With G0W0@r2SCAN, we obtain for rhombohedral Ba<sub>2</sub>V<sub>3</sub>(PF<sub>6</sub>)F<sub>18</sub> (space group R32) (start: r²SCAN) a minimum over k of E<sub>c</sub>(k) − E<sub>v</sub>(k) in r2SCAN-based G0W0 of 8.00 eV and a difference between the direct and fundamental band gaps (G0W0 from r2SCAN) of 0.00 eV.
With vdW-DF-cx, we obtain for orthorhombic CoRhBi<sub>2</sub> (space group Pmm2) a formation enthalpy of 0.19 eV atom⁻¹.
Calculations on monoclinic Rb<sub>7</sub>Mn<sub>2</sub>I<sub>11</sub> (space group C2/c) with r2SCAN+U+rVV10 (remark: the magnetic order is undecided) yield a max. atomic moment of 4.65 Bohr magnetons, a magnetization of 0.00 T and an E(lowest non-FM order) − E(FM) of 0.0 meV per magnetic atom.
Calculations on In5B6 (space group C2/m) with r²SCAN yield a ρ<sub>calc</sub> of 5.67 g/cm³, a cohesive energy E<sub>c</sub> of 4.25 eV atom⁻¹ and an electronic DOS g(E<sub>F</sub>) of 0.251 per eV per atom.
Calculations on trigonal NaSrNb<sub>3</sub>Te<sub>3</sub>O<sub>18</sub> (space group P-3m1) with GGA-PBEsol yield a shear elastic modulus of 83.5 GPa and a Young modulus of 195 GPa.
Calculations on cubic Ti<sub>4</sub>Fe<sub>3</sub>Rh<sub>4</sub>Sn<sub>4</sub> (space group P-43m) with r²SCAN yield a max. atomic moment of 2.46 Bohr magnetons, a magnetization of 0.08 T, an unsigned degree of spin polarisation at E<sub>F</sub> of 4 % and an E(lowest non-FM order) − E(FM) of -103 meV per magnetic atom.
With r2SCAN+rVV10, we obtain for monoclinic ZrCO<sub>4</sub> (space group C2) an average volume per atom of 12.2 Å3/atom.
With r²SCAN, we obtain for InTiO (space group P-1) (remark: the magnetic order is undecided) a max. atomic moment of 0.15 Bohr magnetons, a magnetization of 0.00 T, an unsigned degree of spin polarisation at E<sub>F</sub> of 9 % and an E(lowest non-FM order) − E(FM) of 0.0 meV per magnetic atom.
Calculations on hexagonal Na<sub>2</sub>NbSe<sub>3</sub> (space group P6<sub>3</sub>/mcm) with r2SCAN+rVV10 yield a formation enthalpy of -1.09 eV atom⁻¹.
With PET-MAD, harmonic, on a structure that the potential relaxed and DFT didn't, we obtain for hexagonal IrSF (space group P6<sub>1</sub>) a lowest Γ-point optical phonon frequency from a machine-learned potential (negative if imaginary) of 63 cm^-1, a MLIP highest zone-center phonon frequency without the non-analytical correction of 489 cm^-1, a MLIP-predicted frequency of the softest cell-doubling mode (negative for an unstable mode) of 26 cm^-1, a most negative phonon frequency (MLIP, 0 if no imaginary modes) of 0 cm^-1, a maximum phonon frequency (machine-learning potential) of 495 cm^-1 and an average phonon frequency from a machine-learning interatomic potential of 285 cm^-1.
With r²SCAN, we obtain for monoclinic Ca<sub>3</sub>NbO<sub>5</sub> (space group P2<sub>1</sub>/c) (spin-paired calculation) an average volume per atom of 13.0 Å3/atom.
With DD-RSH-CAM with spin-orbit coupling, we obtain for rhombohedral NbO<sub>2</sub>F (space group R-3m) a computed energy band gap of 5.95 eV. As measured, NbO2F (alloy, Pm-3m) has a band gap of 3.29 eV (UV-vis diffuse reflectance).
With r2SCAN+rVV10, we obtain for monoclinic Sr<sub>3</sub>C<sub>4</sub>Te (space group C2/m) a total magnetic moment per atom of 0.00 μ_B/atom.
With r²SCAN, we obtain for the (30-31) surface of hexagonal MnFe<sub>6</sub> (space group P-6m2) an E<sub>surf</sub> of 2.07 J m-2.
Calculations on NbVMn4 (space group P1) with r²SCAN yield a ρ<sub>calc</sub> of 7.15 g/cm³, a cohesive energy E<sub>c</sub> of 3.96 eV atom⁻¹ and an electronic DOS g(E<sub>F</sub>) of 0.804 per eV per atom.
Calculations on Pb2ScOsO6 (space group C2/m) with r²SCAN yield a shear elastic modulus of 71 GPa and a Young modulus of 187 GPa.